When Si3CO8 (Cmmm, No. 65) is calculated with PBE, the electron effective mass is 0.53 m0. When SnGeSiO6 (P2) is calculated with rigid-ion Morse (force field) (remark: without LO-TO splitting), the ω_max(Γ) is 1050 cm-1. When Ni2Pd3Co (Amm2, No. 38) (biaxially strained by +1% in the (001) plane) is calculated with EAM (force field), the cell volume per atom is 13.4 Å³ per atom. We ran PBE on Ni2PdPtSi4 (Pm, No. 6) (under uniaxial strain of -0.75% in the [010] direction) and found that its electronic density of states near the Fermi level (within about 0.2 eV) is 0.275 states/eV per atom, its total energy per atom referenced to zero strain is 0.295 meV atom⁻¹ and its stress along the uniaxial loading direction (positive for tension) is -0.865 GPa. When WVO5 (I4mm, No. 107) (in the HfWO5 lattice) is calculated with PBEsol, the average nearest-neighbour interatomic distance is 1.904 Å and the mean distance between the vanadium site and the 5 closest atoms is 1.944 Å. When tetragonal AuCsI3 is calculated with PBE0@PBE, the calculated minimum vertical band gap is 1.735 eV. Experiment gives AuCsI3 (I4/mmm) an optical gap of 1.31 eV (distorted perovskite, optical reflectivity). When B2 PtTi (Pm-3m, No. 221) is calculated with BLYP, the cell volume per atom is 16.8 Å³ per atom. In the lab, it shows a volume of 16.26 Å³/atom (diffraction). When Ni12GdB6 (R-3m, No. 166) is calculated with PBE+U, the a-axis lattice constant is 9.489 Å and the cell parameter along the c axis is 7.380 Å.